LDA run on TiSiC₂ (space group P3m1, No. 156), (11-20) surface, d_slab = 4.9 Å finished: valence band maximum below the vacuum level = 4.5 eV
vdW-DF-cx run on AgPS3 (space group C2/m), (110) surface, 22.6 Å film finished: valence band maximum below the vacuum level = 5.5 eV
HSEsol run on InSe (space group Pnnm), (010) surface, 11.1 Å film finished: calculated VBM–CBM gap = 0.0 eV; vs lab value: bulk InSe (phase not stated): band gap 1.26 eV (direct)
r²SCAN run on Fe2Ni (space group C2/m), (100) surface, 6.1 Å film finished: magnetic moment = 2.1 Bohr magnetons per atom
SCAN run on CaMgH₄ (space group P2₁/m, No. 11), (100) surface, d_slab = 11.5 Å finished: E_vac − E_CBM = 3.1 eV
PBE run on Si₃N₄, slab model of the (0001) surface, about 7 Å thick, with antimony in place of the outermost nitrogen finished: valence band maximum below the vacuum level = 5.2 eV
HSE03 run on Sr₂CaMgC₄O₁₂ (space group Pm, No. 6) finished: calculated VBM–CBM gap = 6.2 eV
PBE run on GaAlO₃ (space group R-3c, No. 167) finished: ΔEf = -2.3 eV atom⁻¹
PBE run on orthorhombic LaTaO₄, (010) surface, d_slab = 7.5 Å finished: E_vac − E_CBM = 3.0 eV
r²SCAN run on CaWO4 (space group I41/amd) finished: mean atomic volume = 15 Å^3/atom; vs lab value: CaWO4 (I41/a): volume 13.03 Å³/atom (diffraction)
PBEsol run on ferrite (Fe), (001) surface, d_slab = 12.7 Å finished: magnetic moment = 2.5 Bohr magnetons per atom
r²SCAN run on InGa2Al3N6 (space group Cm), C substituting for N (next to 1 Al, 1 Ga and 2 In), 1 in 18 finished: largest single-site spin moment (m_max) = 0.316 Bohr magnetons
SevenNet-0 (machine-learned potential) run on FeNi₃ZnAl₃ (space group P4mm, No. 99) finished: bulk modulus B0 = 174 GPa
PBE run on MgIn (space group P4/mmm, No. 123) finished: N(E) within ~0.2 eV of EF = 0.405 states/eV per atom, ⟨vF⟩ = 12.55 10⁵ m/s
PBEsol run on TiTaSi₂ (space group P-6m2, No. 187) finished: ΔEf = -0.5 eV atom⁻¹
RPBE+D3 run on BiSb₃Se₂Te₄ (space group Cm, No. 8), free-standing 2D crystal, N = 2 layers (remark: doubtful) finished: E_vac − E_CBM = 4.3 eV